Calculated properties

VCrO2Cl2, free-standing 2D crystal / PBE+D2 / largest on-site spin moment 2.422 Bohr magnetons
CrF2 (P21/c), (001) surface, 11.8 Å film / GGA-PBEsol / largest on-site spin moment 3.081 Bohr magnetons
tetragonal WO3 (P4/ncc), N substituting for O (next to 1 W), 4.17% N / GGA-PBE (remark: doubtful: the cells may differ in a second way, such as a distortion that only some of them made, so their differences needn't come from the stated change) / largest on-site spin moment 0.456 Bohr magnetons
RuCo3Si4 (R3) / LAK / largest on-site spin moment 1.028 Bohr magnetons
TiBrCl (P4/nmm), (100) face, 11.5 Å film / HSE06 / largest on-site spin moment 1.563 Bohr magnetons
CoGe2 (cobalt digermanide) (P-3m1), (10-10) face, 7.9 Å film / GGA-PBE (remark: doubtful) / largest on-site spin moment 0.605 Bohr magnetons
MnBi2Se2Te2 (R-3m), free-standing 2D crystal, 1 layer / PBE+D3(BJ) / largest on-site spin moment 4.149 Bohr magnetons
tolbachite (cupric chloride), free-standing 2D crystal, 1 layer / PBE+D3(BJ) / largest on-site spin moment 0.511 Bohr magnetons
tungsten molybdenum chromium nitride (W2MoCrN4) (Cm) / HSE06 / largest on-site spin moment 2.505 Bohr magnetons
VF3 (vanadium(III) fluoride) (R-3c) / BLYP / largest on-site spin moment 1.870 Bohr magnetons
2H-BaMnO3 (P63/mmc) / GGA-PBEsol (remark: doubtful) / largest on-site spin moment 2.393 Bohr magnetons [experiment: ordered moment 1.31 μB (for Mn, 1.7 K, neutron powder diffraction)]
Zr2TaRuO8 (Imm2) / GGA-PBEsol / largest on-site spin moment 0.771 Bohr magnetons
InGaO3 (R32), Mo substituting for In, 1 in 8 / GGA-PBEsol (remark: doubtful) / largest on-site spin moment 2.238 Bohr magnetons
RbMnBr3 (rubidium manganese bromide) (P63/mmc), (10-10) face, 6.6 Å film / GGA-PBE / largest on-site spin moment 4.307 Bohr magnetons
CrTaO4 (I41md) / GGA-PBE / largest on-site spin moment 3.005 Bohr magnetons
GeSiO4 (C2221), V substituting for Ge, 1 in 4 / GGA-PBEsol (remark: doubtful) / largest on-site spin moment 0.915 Bohr magnetons